Simulation summary

* LiCuBi (F-43m): PET-OMat-S (machine-learned potential) E_form -0.01 eV/atom
* Na2MnZnSb2 (P-4m2), +3% biaxial strain in the (001) plane: SevenNet-0 (machine-learned potential) mean atomic volume 25.7 Å^3/atom
* YSc2N3 (I4/mmm): LAK (remark: doubtful) electron effective mass m* 0.27 m_0
* YGaAl₄N₆ (P3m1): DFT-PBE ρ_calc 4.057 g/cm^3, average nearest-neighbor distance 1.937 Å, cell parameter a 3.233 Å, lattice constant c 15.85 Å, avg. NN distance at the Y site (4 neighbors) 2.179 Å
* MgCd2Zn3O6 (Cm), +2.4% biaxial strain in the (100) plane: DFT-r2SCAN mean atomic volume 13.5 Å^3/atom
* MgZn3O4 (R3m), -2% uniaxial strain along [1-100]: rigid-ion Morse (force field) elastic strain energy 1.313 meV per atom, uniaxial stress (tension positive) -1.678 GPa
* Pd (Fm-3m), +1% uniaxial strain along [111]: DFT (LDA) electronic DOS in a window of about ±0.2 eV centered on the Fermi energy 2.147 states/eV per atom, average band velocity magnitude at EF 2.970 10⁵ m/s
* SbBN₂ (P3̄m1): rev-vdW-DF2 lowest zone-center optical phonon frequency (negative if imaginary) 10.57 cm^-1
* tetragonal BTO (P4mm): DFT-r2SCAN mean atomic volume 13.0 Å^3/atom [observed: volume = 12.81 Å³/atom (298 K, diffraction)]
* YAlO₃ (yttrium orthoaluminate) (R3̄c), under +1.12% shear between [0001] and [11̄00]: DFT-PBE elastic strain energy 0.450 meV per atom, shearing stress 1.222 GPa
* KSrLaTeO6 (F-43m): SevenNet-0 (machine-learned potential) E_form -1.98 eV/atom
* NaCuH₂O₂ (C2): DFT-PBE reciprocal of the direction-averaged inverse hole effective mass 2.829 m_0
* delta-tungsten mononitride: DFT-PBEsol electronic DOS in a window of about ±0.2 eV centered on the Fermi energy 0.492 states/eV per atom, average band velocity magnitude at EF 7.331 10⁵ m/s
* alpha-mercuric iodide: rev-vdW-DF2 bulk modulus B0 14 GPa [observed: bulk modulus = 14.83 GPa (tetragonal, 293 K, isothermal, Hill average of single-crystal elastic constants, ultrasonic pulse)]
* CoCu (P3m1), at the lattice parameters of CoAl: DFT-PBEsol c-axis Drude plasma frequency 5.411 eV, bulk resistivity × MFP, directional mean 8.635 10⁻¹⁶ Ω m², resistivity–mean free path product in the basal plane 7.495 10⁻¹⁶ Ω m², bulk resistivity × MFP, c direction 12.41 10⁻¹⁶ Ω m²
* Sc₂InN₃ (C2/m): r²SCAN+rVV10 theoretical min. direct gap 1.364 eV
* CdCr₂Se₄ (cadmium chromium selenide) (Fd3̄m), at the lattice parameters of CuCr₂Se₄: DFT-PBE (remark: doubtful: the gap is so narrow that the bands may be crossed or inverted) theoretical VBM–CBM gap 0.02 eV [observed: unstrained CdCr2Se4 (spinel, Fd-3m): optical gap = 1.35 eV (190 K, optical absorption edge)]
* β-tin monoselenide, +1.6% (010) biaxial strain, out-of-plane dimension fixed: rev-vdW-DF2 elastic strain energy 4.974 meV per atom, average in-plane stress (tensile positive) 1.826 GPa
* HfZr2TaMo2 (Imm2): DFT-PBEsol electronic DOS in a window of about ±0.2 eV centered on the Fermi energy 1.070 states/eV per atom
* BiAlO3 (R3m), at 2.5 GPa: DFT-PBE electron effective mass m* 0.27 m_0
* YInGa₂O₆ (P3̄m1): DFT-r2SCAN (remark: without LO-TO splitting) maximum zone-center phonon frequency (no LO-TO splitting) 700 cm^-1
* TaPtS₄, ultrathin sheet, in-plane εxx = εyy = +4.5%: RPBE+SOC work function 5.31 eV
* Gd₂O₃ (gadolinia) (P3̄m1), at the lattice parameters of Y₂O₃: MACE-MPA-0 (machine-learned potential) (remark: without LO-TO splitting) maximum zone-center phonon frequency (no LO-TO splitting) 477 cm^-1 [observed: unstrained Gd2O3 (Ia-3): highest zone-centre phonon = 569 cm⁻¹ (powder, Raman)]
* wurtzite SiGe: DFT (LDA) theoretical min. direct gap 0.592 eV